First-principles data

- Sr3Al3Ge2NbO14 [P321]: MACE-MPA-0 (machine-learned potential) elastic stiffness c44 51.13 GPa, Hill-averaged Poisson ratio 0.289, v_L (polycrystal) 5.971 km/s, polycrystalline shear wave velocity 3.252 km/s, θ_D from elastic constants 451.5 K
- tetragonal Bi2CuAgO2Se2 [P-4m2]: MACE-MPA-0 (machine-learned potential) (remark: without LO-TO splitting) top zone-centre optical mode 381 1/cm
- orthorhombic CTe2 [Cmce]: DFT-LDA density of states N(E) averaged over approximately E_F ± 0.2 eV 0.113 states/eV per atom
- monoclinic ordered Pb2CdTe2.5Se0.5 [C2/m], under biaxial strain of -3% in the (001) plane: SevenNet-l3i5 (machine-learned potential) cell volume per atom 31.3 Å³/atom
- Mn2Fe2Al7 [C2/m]: PET-OMat-S (machine-learned potential) K_0 125 GPa
- trigonal Ca2SeF2 [P-3m1], using the Ca2SF2 cell parameters: r2SCAN meta-GGA K_0 86 GPa
- orthorhombic SO2 [Aea2], uniaxial [100] strain of +1.6%, laterally clamped: r2SCAN meta-GGA theoretical smallest direct gap 3.799 eV
- trigonal CrMo2W2N5 [P3m1], uniaxially strained by +0.75% along [0001]: r2SCAN meta-GGA density of states N(E) averaged over approximately E_F ± 0.2 eV 0.655 states/eV per atom, strain energy 1.160 meV atom⁻¹, tension-positive uniaxial stress 5.035 GPa
- NbRu2Cu3Al2 [P3m1]: r2SCAN meta-GGA density ρ 7.903 g cm⁻³, mean nearest-neighbour distance 2.499 angstrom, cell parameter a 4.092 angstrom, lattice constant c 7.821 angstrom, Ru-site bond length averaged over the 11 nearest neighbours 2.698 angstrom
- orthorhombic Ca3SiO [Imma], uniaxial [100] strain of +2%, laterally clamped: r2SCAN meta-GGA strain energy 3.218 meV atom⁻¹, tension-positive uniaxial stress 2.596 GPa
- monoclinic ordered Ba0.5Sr0.5PbTe2 [P2/m]: HSE06 hybrid DFT enthalpy of formation -1.20 eV/atom
- monoclinic Bi2Ag2CuFr3 [C2/m]: HSE06 hybrid DFT cell volume per atom 40.8 Å³/atom
- tetragonal Au2Ag5 [I4/mmm]: HSE06 hybrid DFT (remark: doubtful: the k-mesh, or the interpolation on it, may be too coarse) density of states N(E) averaged over approximately E_F ± 0.2 eV 0.188 states/eV per atom
- rhombohedral ZrMg2GeO6 [R3]: r2SCAN meta-GGA directional harmonic mean hole mass ⟨1/m_h*⟩⁻¹ 2.714 m0, shear modulus (VRH average) 105.5 GPa, Hill-averaged Young's modulus 267.8 GPa, elastic stiffness c11 344.3 GPa, elastic stiffness c12 133.6 GPa
- InCu5 [P-3m1], on the lattice of AgCu5: r2SCAN meta-GGA theoretical E_gap 0.00 eV
- orthorhombic C6H3I3 [P2_12_12_1]: HSE06+D3 longest C bond length in the first coordination shell 1.389 angstrom
- Sr2IrCoSi2 [P-4m2]: HSE06 hybrid DFT theoretical E_gap 0.00 eV
- monoclinic Sn2CoSi2 [C2/m]: r²SCAN+rVV10 density of states N(E) averaged over approximately E_F ± 0.2 eV 0.433 states/eV per atom
- MnPbF6 [P-1], on the lattice of MnSnF6: GGA-PBEsol net spin moment 0.00 Bohr magnetons per atom
- monoclinic C20H8S2 [P2_1/c], under an applied pressure of 4.5 GPa: r²SCAN+D3(BJ) lattice parameter b 3.579 angstrom, lattice constant c 17.53 angstrom, density ρ 1.961 g cm⁻³, mean nearest-neighbour distance 1.246 angstrom, shortest H nearest-neighbour distance 1.075 angstrom, longest H bond length in the first coordination shell 1.081 angstrom; vs measured: C20H8S2 (P21/c): a = 9.659, b = 4.373 Å (single crystal, 173 K, single-crystal X-ray diffraction, on the paper's own axes)
- orthorhombic Al5InNAs5 [Pmm2]: r2SCAN meta-GGA K_0 84 GPa
- Mg2Ta2Sc [I4/mmm]: N12-SX theoretical E_gap 0.00 eV
- Ca2BiInS5 [Cmc21], at 4 GPa: GGA-PBEsol cell volume per atom 21.2 Å³/atom
- tetragonal Ni5Fe3 [P4/mmm], under an applied pressure of 6 GPa: DFT-LDA density of states N(E) averaged over approximately E_F ± 0.2 eV 0.832 states/eV per atom, degree of spin polarisation around E_F -42.76 %, maximum site-projected spin moment 2.483 μ_B